Sc6Zn5Si (space group Cmmm, no. 65) by DFT-r2SCAN -> V/N 18.2 Å³ per atom
RbHgI6 (space group C2/m) by r2SCAN+rVV10 -> V/N 46.3 Å³ per atom
Ba2PdCu3 (space group Fmmm, no. 69) by DFT-r2SCAN -> V/N 24.8 Å³ per atom
RbNd2CuSeS3 (space group Cmcm, no. 63) by r2SCAN+rVV10 -> V/N 25.6 Å³ per atom
LiSc2Ir (space group Fm-3m, no. 225) by DFT-r2SCAN -> V/N 17.3 Å³ per atom
NaV6O11 (space group Cmc21, no. 36) by r2SCAN+U -> V/N 10.5 Å³ per atom
C9H12BNO4 (space group P21, no. 4) by r2SCAN+rVV10 -> V/N 8.1 Å³ per atom
NaHg2UCl6 (space group Fm-3m, no. 225) by r2SCAN+U -> V/N 31.6 Å³ per atom
Ba3SbP (space group P21/c) by r2SCAN+rVV10 -> V/N 39.5 Å³ per atom
Y4PdIn12 (space group Im-3m, no. 229) by DFT-r2SCAN -> V/N 24.1 Å³ per atom
PuCl3 (space group P63/m, no. 176) by DFT-r2SCAN -> V/N 25.5 Å³ per atom; vs expt.: volume 24.99 Å³/atom (diffraction)
Ce5Th3N8 (space group R-3m, no. 166) by DFT-r2SCAN -> V/N 16.9 Å³ per atom
TaMoPt6 (space group Pmm2, no. 25) by DFT-r2SCAN -> V/N 15.4 Å³ per atom
Sr2Ir3AgGe4 (space group P-4m2, no. 115) by DFT-r2SCAN -> V/N 19.4 Å³ per atom
Co3(SeO3)3·H2O (space group P-1) by r2SCAN+U -> V/N 12.8 Å³ per atom; vs expt.: volume 12.70 Å³/atom (diffraction)
SrLa6OsBr12 (space group R-3) by r2SCAN+rVV10 -> V/N 36.8 Å³ per atom
C8H9CuF8N4Sb (space group P4/nmm, no. 129) by r2SCAN+rVV10 -> V/N 10.1 Å³ per atom
Cs2NaAu2 (space group C2/c, no. 15) by DFT-r2SCAN -> V/N 38.3 Å³ per atom
Y8Ge3CTe4 (space group R-3m, no. 166) by r2SCAN+rVV10 -> V/N 26.1 Å³ per atom
BaZnInGa2 (space group Imm2, no. 44) by DFT-r2SCAN -> V/N 23.8 Å³ per atom
MnGaAlO4 (space group Cmcm) by r2SCAN+U -> V/N 11.3 Å³ per atom
PdAu6In (space group Amm2, no. 38) by DFT-r2SCAN -> V/N 17.5 Å³ per atom
Y3Ag3Al8 (space group Immm) by DFT-r2SCAN -> V/N 19.3 Å³ per atom
CaCd3(CO3)4 (space group R32, no. 155) by DFT-r2SCAN -> V/N 12.0 Å³ per atom
Cs4US5 (space group I4, no. 79) by r2SCAN+rVV10 -> V/N 35.7 Å³ per atom
SrPd2Sn2 (space group P21/m, no. 11) by DFT-r2SCAN -> V/N 23.3 Å³ per atom
Li4SmDy3S8 (space group R-3m, no. 166) by DFT-r2SCAN -> V/N 20.6 Å³ per atom
A15 Nb3Al (space group Pm-3n) by DFT-r2SCAN -> V/N 17.4 Å³ per atom
C8H14S4 (space group P-1, no. 2) by r2SCAN+rVV10 -> V/N 10.0 Å³ per atom
olivine MnPO4 by r2SCAN+U -> V/N 11.0 Å³ per atom
ordered CaPt3As0.5P0.5 (space group Pmmn, no. 59) by DFT-r2SCAN -> V/N 19.0 Å³ per atom
Y3Ni2Pd (space group P4/mmm, no. 123) by DFT-r2SCAN -> V/N 19.9 Å³ per atom